First-principles data

Compound & Symmetry & System & observed & Theory & Remark & Result \\
\hline
Ba₅GeN₂ & Pm, No. 6 & - & - & r2SCAN meta-GGA & - & volume per atom 35.9 A^3/atom \\
HfO₅Ti₂ & P2₁/c, No. 14 & - & - & r²SCAN+U & - & calculated density 6.63 g/cm3; formation energy with respect to competing phases 26 meV atom⁻¹ \\
orthorhombic MgSiN2 & Pna21 & (110) surface & - & r2SCAN meta-GGA & - & surface formation energy 2.15 J/m² \\
Al₃Pt₂V & C2/m, No. 12 & - & - & r2SCAN meta-GGA & - & calculated Eg 0.00 eV \\
Cu₃Ir₁₈Ta₁₉ & P4/mmm, No. 123 & - & - & r2SCAN meta-GGA & - & total magnetic moment per atom 0.00 μB per atom \\
Co₂FeRuS₅ & Cm, No. 8 & - & - & r²SCAN+rVV10 & - & volume per atom 16.5 A^3/atom \\
F₃Ti & C2/c, No. 15 & - & F3Ti (R-3c): volume 14.53 Å³/atom (diffraction) & r²SCAN+U+rVV10 & - & volume per atom 12.9 A^3/atom \\
C₂FeLa & Cc, No. 9 & - & - & r2SCAN meta-GGA & - & volume per atom 14.0 A^3/atom \\
FeO₄V-II & - & - & FeO4V (P-1): ordered moment 4.51 μB (for Fe, the largest of three sites, along the ellipse's major axis, at 2 K, by neutron diffraction) & r²SCAN+U & - & largest atomic magnetic moment 3.99 Bohr magnetons; volume magnetization μ0M 0.00 T; ferromagnetic stabilization energy relative to the lowest competing magnetic order -23 meV per magnetic atom \\
orthorhombic FeNdO₃ & - & - & - & r²SCAN+U & - & bulk modulus B0 184 GPa \\
Al₃NiO₆ & R3, No. 146 & - & - & r²SCAN+U & - & formation energy from the elements -2.74 eV atom⁻¹ \\
AlInO₃ & Pnma, No. 62 & - & - & HSE06 hybrid DFT & - & elastic modulus E at the HSE06 level 299 GPa; shear modulus calculated with the HSE06 hybrid functional 117 GPa; B0 221 GPa \\
Co₅Mn₂Sn & Amm2, No. 38 & - & - & r2SCAN meta-GGA & - & largest atomic magnetic moment 3.49 Bohr magnetons; volume magnetization μ0M 1.74 T; magnitude of the spin polarization at the Fermi level 72 %; ferromagnetic stabilization energy relative to the lowest competing magnetic order 127 meV per magnetic atom \\
CoMn₃P₃ & P2₁/m, No. 11 & - & - & r²SCAN+rVV10 & - & largest atomic magnetic moment 3.21 Bohr magnetons; volume magnetization μ0M 0.40 T; magnitude of the spin polarization at the Fermi level 13 %; ferromagnetic stabilization energy relative to the lowest competing magnetic order -44 meV per magnetic atom \\
HfLaO₅Sc & Pna2₁, No. 33 & - & - & r2SCAN meta-GGA & - & total magnetic moment per atom 0.00 μB per atom \\
SrSiB2O6 & P212121 & - & - & r2SCAN meta-GGA & - & volume per atom 11.0 A^3/atom \\
Si₃Sr₃Y₂ & Cmcm, No. 63 & - & - & the learned potential PET-MAD, at its own relaxed structure and not DFT's & - & mean atomic volume of the MLFF-optimized structure 28.67 A^3/atom; MLIP formation energy (MLIP-relaxed structures) -0.442 eV atom⁻¹; MLIP energy above competing phases (MLIP-relaxed structures) 199 meV atom⁻¹ \\
CoMnTa2Te4 & Pmn21 & - & - & r²SCAN+rVV10 & the magnetic order is undecided & largest atomic magnetic moment 3.33 Bohr magnetons; volume magnetization μ0M 0.23 T; magnitude of the spin polarization at the Fermi level 44 %; ferromagnetic stabilization energy relative to the lowest competing magnetic order 0.0 meV per magnetic atom \\
H₂NiPd₆Tl & P4/mmm, No. 123 & - & - & DFT (PBEsol) & - & volume per atom 12.4 A^3/atom \\
F₇FeMo & Imma, No. 74 & - & - & r²SCAN+U & - & E(lowest collinear) − E(spin spiral) 0.0 meV per magnetic atom; twist rate of the spin spiral 0 ° per nm; departure from collinearity between the closest mutually rotated neighbouring moments in the spiral 0.00 deg \\
CuMn₂ & I4/mmm, No. 139 & - & - & r2SCAN meta-GGA & - & largest atomic magnetic moment 3.72 Bohr magnetons; volume magnetization μ0M 0.00 T; magnitude of the spin polarization at the Fermi level 0.00 %; ferromagnetic stabilization energy relative to the lowest competing magnetic order -328 meV per magnetic atom \\
Be₁₃Mg₃N₁₁ & P6₃/mmc, No. 194 & - & - & DFT (PBEsol) & - & total magnetic moment per atom 0.00 μB per atom \\
BiGaO₃ & Pm, No. 6 & - & - & r²SCAN+rVV10 & - & calculated Eg 2.50 eV \\
NiCuAuSe & Pm & - & - & r²SCAN+rVV10 & - & largest atomic magnetic moment 0.90 Bohr magnetons; volume magnetization μ0M 0.00 T; magnitude of the spin polarization at the Fermi level 0.00 %; ferromagnetic stabilization energy relative to the lowest competing magnetic order -21 meV per magnetic atom \\
FeHf₂N₅Zr & P1, No. 1 & - & - & r2SCAN meta-GGA & - & volume per atom 12.2 A^3/atom \\
MgP₁₂Pd₉ & P2₁/c, No. 14 & spin polarisation off & - & r²SCAN+rVV10 & - & formation energy from the elements -0.47 eV atom⁻¹ \\
F₃Fe & P6₃/m, No. 176 & - & - & r²SCAN+U & - & calculated Eg 3.74 eV \\
Ga₂S₄Sr & Ama2, No. 40 & - & - & r2SCAN meta-GGA & - & volume per atom 23.8 A^3/atom \\
Hf₇Si & Fmmm, No. 69 & - & - & r2SCAN meta-GGA & - & volume per atom 21.0 A^3/atom \\
Au₂O₃SSe₃ & P2₁/m, No. 11 & - & - & r²SCAN+rVV10 & - & total magnetic moment per atom 0.00 μB per atom \\
Cu₃Ni₃Te & P3, No. 143 & - & - & r2SCAN meta-GGA & the magnetic order is undecided & total magnetic moment per atom 0.00 μB per atom \\
BiILi₂O₅ & P2₁2₁2₁, No. 19 & - & - & r2SCAN meta-GGA & - & calculated density 5.82 g/cm3; formation energy with respect to competing phases 57 meV atom⁻¹; cohesion energy 3.60 eV atom⁻¹ \\